Compound & Space group & Case & Functional & Remark & Result & experimental value \\
\hline
ordered Zr0.5Ti0.5C & P4/mmm & 1 + 1 superlattice & DFT (r2SCAN) & - & resistivity from phonons at 300 K (in the basal plane) 26.14 μΩ cm; resistivity from phonons at 300 K (along c) 25.39 μΩ cm; electron-phonon coupling constant λ 0.291; electrons' mean free path at 300 K 12.55 nm & - \\
B32 lithium aluminide & - & +2% biaxial strain in the (001) plane, other dimensions held & DFT (r2SCAN) & - & resistivity from phonons at 300 K (in the basal plane) 35.89 μΩ cm; resistivity from phonons at 300 K (along c) 46.07 μΩ cm; electron-phonon coupling constant λ 0.236; electrons' mean free path at 300 K 14.97 nm & unstrained LiAl (Fd-3m): resistivity = 21 μΩ cm (295 K); unstrained LiAl (NaTl type, Fd-3m): resistivity = 10 μΩ cm (approximate value) \\
lanthanum rhodium silicide (LaRhSi3) & I4mm & - & DFT (PBEsol) & - & resistivity from phonons at 300 K (in the basal plane) 26.86 μΩ cm; resistivity from phonons at 300 K (along c) 31.70 μΩ cm; electron-phonon coupling constant λ 0.461; electrons' mean free path at 300 K 6.760 nm & electron–phonon coupling constant = 0.5 (BaNiSn3 type, by McMillan's formula) \\
hcp zinc & - & +2.4% biaxial strain in the (0001) plane, other dimensions held & DFT (PBEsol) & - & resistivity from phonons at 300 K (in the basal plane) 8.359 μΩ cm; resistivity from phonons at 300 K (along c) 6.627 μΩ cm; electron-phonon coupling constant λ 0.541; electrons' mean free path at 300 K 12.46 nm & unstrained Zn (P63/mmc): electron–phonon coupling constant = 0.38 (by McMillan's formula, from measured Tc with mu* = 0.13); unstrained Zn (hexagonal, P63/mmc): resistivity = 5.9 μΩ cm (single crystal, in the basal plane, 298 K), resistivity = 6.1 μΩ cm (single crystal, along c, 298 K) \\
fcc copper & - & +3% uniaxial strain along [111] & DFT (PBEsol) & - & resistivity from phonons at 300 K (in the basal plane) 1.711 μΩ cm; resistivity from phonons at 300 K (along c) 1.839 μΩ cm; electron-phonon coupling constant λ 0.123; electrons' mean free path at 300 K 38.79 nm & unstrained Cu (Fm-3m): resistivity = 1.72 μΩ cm (OFHC copper), electron–phonon coupling constant = 0.08 (femtosecond pump-probe reflectivity); unstrained Cu (fcc, Fm-3m): resistivity = 1.7 μΩ cm (293 K) \\
lithium titanium selenide (LiTiSe2) & P-3m1 & on the lattice of LiTiS2 & DFT (PBEsol) & doubtful & resistivity from phonons at 300 K (in the basal plane) 51.09 μΩ cm; resistivity from phonons at 300 K (along c) 80.10 μΩ cm; electron-phonon coupling constant λ 0.654; electrons' mean free path at 300 K 2.763 nm & - \\
tetragonal zirconium dihydride & - & - & DFT (r2SCAN) & - & resistivity from phonons at 300 K (in the basal plane) 14.70 μΩ cm; resistivity from phonons at 300 K (along c) 14.52 μΩ cm; electron-phonon coupling constant λ 0.212; electrons' mean free path at 300 K 14.55 nm & - \\
Cr3Si-type Nb3Sb & - & -3.6% uniaxial strain along [001], other dimensions held & DFT (PBEsol) & - & resistivity from phonons at 300 K (in the basal plane) 54.87 μΩ cm; resistivity from phonons at 300 K (along c) 48.08 μΩ cm; electron-phonon coupling constant λ 0.323; electrons' mean free path at 300 K 6.784 nm & unstrained Nb3Sb (A15, Pm-3n): electron–phonon coupling constant = 0.3; unstrained Nb3Sb (Pm-3n): resistivity = 70 μΩ cm (single crystal, 295 K, spot-welded leads), resistivity = 72 μΩ cm (single crystal, 300 K, four-probe ac) \\
yttrium rhodium silicide (YRh2Si2) & I4/mmm & - & DFT (PBEsol) & - & resistivity from phonons at 300 K (in the basal plane) 24.03 μΩ cm; resistivity from phonons at 300 K (along c) 11.10 μΩ cm; electron-phonon coupling constant λ 0.290; electrons' mean free path at 300 K 10.24 nm & - \\
WNbGeSi3 & P4mm & - & DFT (PBEsol) & doubtful & resistivity from phonons at 300 K (in the basal plane) 13.10 μΩ cm & - \\
zirconium hafnium carbide (Zr2HfC3) & P-3m1 & on the lattice of Zr2TiC3 & DFT (PBEsol) & - & resistivity from phonons at 300 K (in the basal plane) 11.68 μΩ cm; resistivity from phonons at 300 K (along c) 11.04 μΩ cm; electron-phonon coupling constant λ 0.151; electrons' mean free path at 300 K 29.45 nm & - \\
AlB2-type niobium diboride & - & -1% uniaxial strain along [0001] & DFT (PBEsol) & - & resistivity from phonons at 300 K (in the basal plane) 8.347 μΩ cm; resistivity from phonons at 300 K (along c) 7.666 μΩ cm; electron-phonon coupling constant λ 0.681; electrons' mean free path at 300 K 8.221 nm & unstrained NbB2 (P6/mmm): resistivity = 12 μΩ cm (293 K), electron–phonon coupling constant = 0.36 (polycrystal, by McMillan's formula, McMillan formula from calorimetric Tc and Debye temperature); unstrained NbB2 (hexagonal, P6/mmm): resistivity = 32 μΩ cm \\
vanadium molybdenum nitride (VMoN2) & P-6m2 & - & DFT (PBEsol) & - & resistivity from phonons at 300 K (in the basal plane) 29.31 μΩ cm; resistivity from phonons at 300 K (along c) 57.16 μΩ cm; electron-phonon coupling constant λ 0.861; electrons' mean free path at 300 K 2.550 nm & - \\
shandite-type Ni3Sn2S2 & - & - & DFT (PBEsol) & - & resistivity from phonons at 300 K (in the basal plane) 34.61 μΩ cm; resistivity from phonons at 300 K (along c) 80.20 μΩ cm; electron-phonon coupling constant λ 0.399; electrons' mean free path at 300 K 5.840 nm & resistivity = 40 μΩ cm (polycrystal, 98% dense, 300 K, Linseis LSR3-800) \\
dizirconium silicide & I4/mcm & - & DFT (PBEsol) & - & resistivity from phonons at 300 K (in the basal plane) 29.43 μΩ cm; resistivity from phonons at 300 K (along c) 11.76 μΩ cm; electron-phonon coupling constant λ 0.210; electrons' mean free path at 300 K 9.567 nm & resistivity = 49.4 μΩ cm (tetragonal) \\
diplatinum silicide & I4/mmm & at 2 GPa & DFT (PBEsol) & - & resistivity from phonons at 300 K (in the basal plane) 4.593 μΩ cm; resistivity from phonons at 300 K (along c) 3.423 μΩ cm; electron-phonon coupling constant λ 0.263; electrons' mean free path at 300 K 36.84 nm & Pt2Si (I4/mmm): resistivity = 35.2 μΩ cm (film, 295 K, four-point probe) \\